DFT results

Mn₃PtN antiperovskite / r²SCAN / volume: 12.7 Å³ per atom [lab value: volume = 12.53 Å³/atom (diffraction)]
orthorhombic BaMn₂O₃ [Immm, No. 71] / r²SCAN / volume: 14.1 Å³ per atom [lab value: volume = 14.23 Å³/atom (diffraction)]
orthorhombic SrMg₂Pd [Cmcm, No. 63] / r²SCAN / volume: 25.4 Å³ per atom
C2N2S3 [Pnma] / r²SCAN+rVV10 / volume: 18.5 Å³ per atom [lab value: volume = 19.37 Å³/atom (diffraction)]
InMoF6 [R-3] / r²SCAN+U / volume: 14.4 Å³ per atom
B1 yttrium(III) nitride / r²SCAN+rVV10 / volume: 14.6 Å³ per atom [lab value: volume = 14.50 Å³/atom (diffraction)]
rhombohedral ScVO₃ [R3̄, No. 148] / r²SCAN+U / volume: 10.9 Å³ per atom
švenekite (monocalcium arsenate) / r²SCAN / volume: 10.9 Å³ per atom [lab value: volume = 10.99 Å³/atom (diffraction)]
cubic NbRhSb [F4̄3m, No. 216] / r²SCAN / volume: 19.8 Å³ per atom
cubic LuInF₆ [Fm3̄m, No. 225] / r²SCAN0 / volume: 18.3 Å³ per atom
tetragonal Zn₅TeSe₄ [I4̄m2, No. 119] / r²SCAN+rVV10 / volume: 23.5 Å³ per atom
MnGe2Se4 [R-3m] / r²SCAN+rVV10 / volume: 21.8 Å³ per atom
K2CuVS4 [Fddd] / r²SCAN / volume: 24.8 Å³ per atom
hexagonal ZrRhSb [P6₃/mmc, No. 194] / r²SCANh / volume: 18.5 Å³ per atom
triclinic Fe₆Ti₄O₁₅ [P1̄, No. 2] / r²SCAN+U / volume: 10.5 Å³ per atom
γ′-tetrairon mononitride / r²SCAN / volume: 10.9 Å³ per atom [lab value: Fe4N (P-43m): volume = 10.89 Å³/atom (diffraction)]